{"formula": "GaAlO3", "sg": "R-3", "measured": "GaAlO3 (alloy, R-3c): band gap 6.45 eV (film, XPS energy-loss onset)", "xc": "hybrid DFT (HSE06)", "calculated least direct gap [eV]": 6.18}
{"formula": "cubic OsTi3", "sg": "Fm-3m, no. 225", "xc": "DFT (r2SCAN)", "volume [Å³ per atom]": 15.7}
{"formula": "rhombohedral tin telluride", "sg": "R-3m, no. 166", "measured": "SnTe (Fm-3m): density 6.15 g/cm³ (solid at the melting point), cohesive energy 2.94 eV per atom (heats of formation)", "xc": "r2SCAN+rVV10", "density [g/cm³]": 6.08, "energy above competing phases [meV/atom]": 22, "cohesive energy [eV/atom]": 3.25, "states at Fermi level [per eV per atom]": 0.03}
{"formula": "monoclinic Co2Mg3O6", "sg": "C2/m, no. 12", "xc": "DFT (r2SCAN)", "volume [Å³ per atom]": 9.2}
{"formula": "orthorhombic Ta4ZrH5", "sg": "Cccm, no. 66", "case": "element: H", "xc": "a learned potential, harmonic, on a structure that the potential relaxed and DFT didn't", "lowest optical phonon at Γ (negative if imaginary) by a learned potential [cm⁻¹]": 65, "highest phonon at Γ without the LO shift by a learned potential [cm⁻¹]": 1525, "lowest phonon among the waves that double the cell (negative if imaginary) by a learned potential [cm⁻¹]": 30, "most imaginary phonon (negative, or 0 if there is none) by a learned potential [cm⁻¹]": 0, "top of the phonon spectrum by a learned potential [cm⁻¹]": 1531, "mean phonon frequency by a learned potential [cm⁻¹]": 749}
{"formula": "gamma′-GaSe", "sg": "R-3m", "measured": "GaSe (phase not stated): density 5.03 g/cm³ (298 K)", "xc": "r2SCAN+D4", "density [g/cm³]": 4.99, "energy above competing phases [meV/atom]": -88}
{"formula": "hexagonal La3Ca2Ge3", "sg": "P6_3/mcm, no. 193", "xc": "r2SCAN+rVV10", "density [g/cm³]": 5.12, "energy above competing phases [meV/atom]": 4, "cohesive energy [eV/atom]": 4.51, "states at Fermi level [per eV per atom]": 0.16}
{"formula": "Nb2NS2", "sg": "P-3m1", "xc": "optB86b-vdW", "density [g/cm³]": 5.51, "states at Fermi level [per eV per atom]": 0.33}
{"formula": "rhombohedral tin selenohypodiphosphate", "sg": "R-3, no. 148", "measured": "Sn2P2Se6 (phase not stated): density 5.11 g/cm³ (monoclinic)", "xc": "r2SCAN+rVV10", "density [g/cm³]": 4.71, "energy above competing phases [meV/atom]": 48, "cohesive energy [eV/atom]": 3.28}
{"formula": "rhombohedral MgCs4P2", "sg": "R-3m, no. 166", "xc": "r2SCAN+rVV10", "volume [Å³ per atom]": 44.9}
{"formula": "Sr2HgSn", "sg": "Cmcm", "xc": "r2SCAN+rVV10", "density [g/cm³]": 6.53, "energy above competing phases [meV/atom]": 44, "cohesive energy [eV/atom]": 2.74, "states at Fermi level [per eV per atom]": 0.16}
{"formula": "tetragonal P4O6S4", "sg": "I-4c2, no. 120", "xc": "hybrid DFT (HSE06)", "calculated least direct gap [eV]": 5.19}
{"formula": "CsCaTaO4", "sg": "P21/m", "xc": "DFT (r2SCAN)", "static dielectric constant": 68.9}
{"formula": "orthorhombic AuCs2Cl4", "sg": "Cmmm, no. 65", "xc": "hybrid DFT (HSE06)", "calculated least direct gap [eV]": 0.98}
{"formula": "orthorhombic AcGeTe4", "sg": "Pmn2_1, no. 31", "xc": "r2SCAN+D4", "lowest plasma frequency of any direction [eV]": 0.23, "highest plasma frequency of any direction [eV]": 5.91, "root-mean-square Fermi velocity [10⁵ m/s]": 13.68, "resistivity times mean free path [10⁻¹⁶ Ω m²]": 31.9, "resistivity times mean free path, along the best axis [10⁻¹⁶ Ω m²]": 20.3, "spin polarisation of the current, negative for the minority spin [%]": 0.0}
{"formula": "orthorhombic thallium(I) arsenate", "sg": "Imm2, no. 44", "xc": "hybrid DFT (HSE06)", "calculated least direct gap [eV]": 3.42, "calculated band gap with spin-orbit coupling [eV]": 3.10}